Computed values

With HSE06, we obtain for LaPt4Ag (P-6m2) (remark: doubtful: it includes the strain energy of another functional's geometry) a heat of formation of -0.73 eV per atom.
With r2SCAN, we obtain for tetragonal CaTiCu2 (P4/mmm) a heat of formation of -0.01 eV per atom.
With LDA, we obtain for tetragonal Zr5Hg (P4/mmm) a heat of formation of -0.13 eV per atom.
With rVV10, we obtain for orthorhombic NaCd2GaSe2S2 (Fmm2) (remark: doubtful: it includes the strain energy of another functional's geometry) a heat of formation of -0.79 eV per atom.
Calculations on tetragonal MgTiGa6 (P4/mmm) with r2SCAN yield a heat of formation of -0.17 eV per atom.
With r2SCAN, we obtain for orthorhombic ZrIr2In (Pmmm) a heat of formation of -0.66 eV per atom.
Calculations on orthorhombic Hf2Pd2LiAg (Amm2) with r2SCAN+D3(BJ)-ATM yield a heat of formation of -0.42 eV per atom.
With PBEsol, we obtain for rhombohedral InB5P6 (R3) a heat of formation of -0.17 eV per atom.
With PBEsol, we obtain for trigonal Lu2ZrN3 (P-3m1) a heat of formation of -1.96 eV per atom.
With rev-vdW-DF2, we obtain for orthorhombic ScRhPtAu (Pmmm) (remark: doubtful: it includes the strain energy of another functional's geometry) a heat of formation of -0.83 eV per atom.
With SevenNet-0 (machine-learned potential), we obtain for triclinic AgGeSiAsP2 (P1) (remark: doubtful: it relaxed to a cell whose proportions differ from the given one's by over 8%) a heat of formation of -0.06 eV per atom.
With LDA, we obtain for cubic Hf3TaN (Pm-3m) a heat of formation of -0.86 eV per atom.
With rSCAN, we obtain for tetragonal TlAlS2 (I-4m2) (remark: doubtful: it includes the strain energy of another functional's geometry) a heat of formation of -1.00 eV per atom.
With r2SCAN, we obtain for rhombohedral ZnAl4As4S (R3m) a heat of formation of -0.70 eV per atom.
With PBEsol, we obtain for rhombohedral CuAlF6 (R-3) a heat of formation of -2.40 eV per atom.
With AM05, we obtain for tetragonal Ta2CuAl (I4/mmm) (remark: doubtful: it includes the strain energy of another functional's geometry) a heat of formation of -0.09 eV per atom.
With PBEsol, we obtain for tetragonal BaAgGa3 (I4mm) a heat of formation of -0.40 eV per atom.
Calculations on rhombohedral MgCd4SeTe4 (R3m) with PBEsol+D3(BJ) (remark: doubtful: it includes the strain energy of another functional's geometry) yield a heat of formation of -0.39 eV per atom.
Calculations on monoclinic Zn2HgAsI3 (Pm) with LDA yield a heat of formation of -0.54 eV per atom.
Calculations on tetragonal Mg3Sc4Ir (P4/mmm) with SevenNet-l3i5 (machine-learned potential) yield a heat of formation of -0.33 eV per atom.
Calculations on 6R-lead(II) iodide with HSE06 (remark: doubtful: it includes the strain energy of another functional's geometry) yield a heat of formation of -0.81 eV per atom. In experiments on PbI2 (P-3m1), the formation enthalpy is -175.5 kJ/mol, or -0.6063 eV/atom (standard enthalpy quoted from a thermochemical table).
With HSE06, we obtain for rhombohedral InGa5B2As8 (R3m) a heat of formation of -0.17 eV per atom.
With r2SCAN, we obtain for orthorhombic AlB2PAs2 (Imm2) a heat of formation of -0.22 eV per atom.
Calculations on cubic HfNi4Au (F-43m) with PBEsol yield a heat of formation of -0.47 eV per atom.
With vdW-DF2, we obtain for ZrIr2Li (P4/mmm) a heat of formation of -0.73 eV per atom.
Calculations on trigonal GaB2NAs2 (P3m1) with RPA@r2SCAN yield a heat of formation of -0.28 eV per atom.
Calculations on Ca2SCl2 (P-3m1) with LDA yield a heat of formation of -2.51 eV per atom.
Calculations on tetragonal Y3Ru2In (P4/mmm) with LDA (remark: doubtful: it includes the strain energy of another functional's geometry) yield a heat of formation of -0.41 eV per atom.
Calculations on tetragonal Zn2InPN4 (I-4) with PET-OMAD-S (machine-learned potential) yield a heat of formation of -0.39 eV per atom.
With PET-MAD-S 1.6 (machine-learned potential), we obtain for tetragonal CdMgSSe (P-4m2) a heat of formation of -1.18 eV per atom.
Calculations on Sc2HfPt3 (Immm) with SOGGA11 yield a heat of formation of -1.28 eV per atom.
Calculations on MgIrP (P-6m2) with HSE06 (remark: doubtful: it includes the strain energy of another functional's geometry) yield a heat of formation of -0.59 eV per atom.